Simulation summary

Formula  Space group  Case  Method  Remark  Result  measured
Ga₃AlS₄Cl₄  #8  -  r2SCAN meta-GGA  -  directionally averaged hole effective mass (harmonic mean) 1.902 m₀  -
In5AlSb3As3  P3m1  -  MACE-MPA-0 (machine-learned potential)  -  enthalpy of formation -0.2 eV per atom  -
Cu₂Pt₄Se₃S₃  #156  -  DFT (PBEsol)  -  enthalpy of formation -0.3 eV per atom  -
CdRuBa₂N  #123  on the lattice of Ba2RuZnN  SevenNet-0 (machine-learned potential)  -  elastic modulus C44 12.44 GPa; Poisson's ratio (Voigt–Reuss–Hill average) 0.346; vL (polycrystal) 3.538 km/s; transverse acoustic velocity vT in polycrystalline form 1.715 km/s; Debye temperature derived from elastic moduli 189.5 K  -
ZnIrBa₂O₆  #225  -  DFT (PBEsol)  -  near-Fermi-level density of states (DOS, window half-width ≈ 0.2 eV) 0.393 states/eV per atom; spin polarization near the Fermi level 35.98 %; largest atomic spin magnetic moment 1.286 μB  -
RhLi₂Cs₂O₄  #71  +2% biaxial strain in the (001) plane  HSE06 hybrid DFT  -  largest atomic spin magnetic moment 0.617 μB  -
KBa2BiO5  Immm  -  r2SCAN meta-GGA  -  electron effective mass m* 0.76 m₀  -
RhRu₄  #87  -  DFT (PBEsol)  -  near-Fermi-level density of states (DOS, window half-width ≈ 0.2 eV) 0.976 states/eV per atom  -
zinc-blende HgSe  F-43m  -  HSE06 hybrid DFT  -  calculated energy gap 0.0 eV  band gap 0.0 eV (zero-gap material)
bcc Sb  -  -  r2SCAN meta-GGA  -  cell volume per atom 27 A^3/atom  Sb (R-3m): volume 29.96 Å³/atom (4 K, diffraction)
Cr2Te2BrI  Pmm2  spins ferromagnetic  DFT-LDA  -  net spin moment 1.0 μ_B/atom  -
In₃Cr₂Hf₃  #71  no spin  vdW-DF-cx  -  near-Fermi-level density of states (DOS, window half-width ≈ 0.4 eV) 1.098 states/eV per atom  -
InCuMn₂  #216  -  SevenNet-l3i5 (machine-learned potential)  without LO-TO splitting  top zone-centre optical mode 203 cm-1  -
In₂AgAsS₂  #119  -  HSE06 hybrid DFT  -  calculated minimum direct band gap 0.807 eV; directionally averaged hole effective mass (harmonic mean) 0.225 m₀  -
Ni3In2Bi  P6/mmm  P6/mmm order with 67% unlike pairs  OFR2  doubtful: it includes the strain energy of another functional's geometry  energy per atom referenced to the P6̄m2 atomic arrangement 24.36 meV/atom  -
CuNiSr₂  #194  -  DFT (PBEsol)  without LO-TO splitting  top zone-centre optical mode 212 cm-1  -
TiZrLaKO₆  #216  -  r2SCAN meta-GGA  -  a 8.033 Å; D_calc 5.293 g cm⁻³; ⟨dNN⟩ 2.139 Å  -
Ni₄AuCo₃  #8  -  r2SCAN meta-GGA  -  calculated energy gap 0.0 eV  -
IrLa₆O₁₂  #148  -  SevenNet-l3i5+D3(BJ) (machine-learned potential)  -  bulk modulus 120 GPa  -
SnGe11  C222  -  GFN1-xTB (tight binding)  -  frequency of the lowest Γ-point optical mode (negative values denote imaginary frequencies) 50.68 cm-1  -
Ga₂SrO₄  #62  on the lattice of CaGa2O4  evGW0@r2SCAN  -  calculated minimum direct band gap 5.761 eV  -
Ru₂Sr₃O₇  #139  -1.6% biaxial strain in the (001) plane  MACE-MPA-0 (machine-learned potential)  -  cell volume per atom 13 A^3/atom  unstrained Ru2Sr3O7 (I4/mmm): volume 12.96 Å³/atom (diffraction)
Ga₆PAs₅  #5  -  DFT (PBEsol)  doubtful  total (electronic + ionic) dielectric constant 15  -
U2N2Te  P-3m1  -  r2SCAN meta-GGA  -  enthalpy of formation -1.6 eV per atom  -
CuCo₇Ta₃Nb  #156  +1.5% shear strain between [1-100] and [0001]  r2SCAN meta-GGA  -  net spin moment 0.8 μ_B/atom  -
Zr₃O  #182  -  r2SCAN meta-GGA  -  a 5.651 Å; lattice constant c 5.196 Å; D_calc 6.695 g cm⁻³; ⟨dNN⟩ 2.273 Å  Zr3O (P6322): a = 5.617, c = 5.185 Å (powder, doped, neutron diffraction)
Ti3Si4C7  R3m  -  DFT (PBEsol)  -  median optical excitation energy 3.666 eV  -
Co3Pd2Fe3  P3m1  -  DFT (PBEsol)  -  net spin moment 1.7 μ_B/atom  -
Cr₂Ba₃O₈  #166  +0.75% biaxial strain in the (10-10) plane  SevenNet-0 (machine-learned potential)  -  cell volume per atom 17 A^3/atom  unstrained Cr2Ba3O8 (R-3m): volume 15.74 Å³/atom (diffraction)
Ag₂CuFr₃Sb₂  #12  -  HSE06 hybrid DFT  -  calculated minimum direct band gap 1.800 eV  -
BaSrCuAsO  Cm  -  AM05  doubtful: it includes the strain energy of another functional's geometry  total energy with respect to the Pm configuration with 57% unlike-atom pairs 3.265 meV/atom  -
HgInLaTe₃  #63  -  BEEF-vdW  -  G_Hill 8.18 GPa; Hill Young's modulus EH 21.28 GPa; Poisson's ratio (Voigt–Reuss–Hill average) 0.301; vL (polycrystal) 2.128 km/s; transverse acoustic velocity vT in polycrystalline form 1.135 km/s  -